| Compound | Symmetry | Case | Method | Cell volume per atom [A^3/atom] | experimental value |
|---|---|---|---|---|---|
| CoAl | No. 187 | - | PET-OMat-S (machine-learned potential) | 12.3 | - |
| Sr2PbHfO6 | No. 123 | at 8 GPa | PBEsol | 13.7 | - |
| SnC8Si | No. 1 | P1 order with 80% unlike pairs | PBEsol | 8.2 | - |
| ZrSnSSe3 | No. 156 | - | SevenNet-l3i5+D3(BJ) (machine-learned potential) | 24.7 | - |
| BiSbTe3 | No. 26 | -0.8% biaxial strain in the (001) plane | PBE+D3(BJ) | 32.3 | - |
| tridymite-type AlPO4 | No. 186 | -1.2% biaxial strain in the (0001) plane | PET-OMAD-S (machine-learned potential) | 17.6 | unstrained AlPO4 (P3221): volume = 12.88 Å³/atom (298 K, diffraction) |
| Li2IrFeO4 | R-3m | - | MACE-MPA-0 (machine-learned potential) | 10.0 | - |
| MoSeTe | No. 156 | - | PBE+D3(BJ) | 21.8 | - |
| YLuSi2O7 | No. 5 | +2.25% uniaxial strain along [010] | PBE | 13.2 | - |
| Nb4BPTe2 | P-3m1 | - | PBE | 18.1 | - |
| K2O | No. 225 | - | LDA | 19.9 | volume = 22.22 Å³/atom (diffraction) |
| Ta5Al2C3 | No. 166 | at 8 GPa | PBE | 13.4 | - |
| GeHf2C2Sn | No. 44 | - | PET-MAD-S 1.6 (machine-learned potential) | 19.1 | - |
| Ir2GeSi | No. 4 | +0.75% biaxial strain in the (001) plane | PET-MAD-S 1.6 (machine-learned potential) | 14.1 | - |
| MgSnO2 | No. 74 | -1.2% uniaxial strain along [010] | r2SCAN+D3(BJ) | 16.2 | - |
| MgLaYO4 | I4mm | at 4 GPa | WC | 12.3 | - |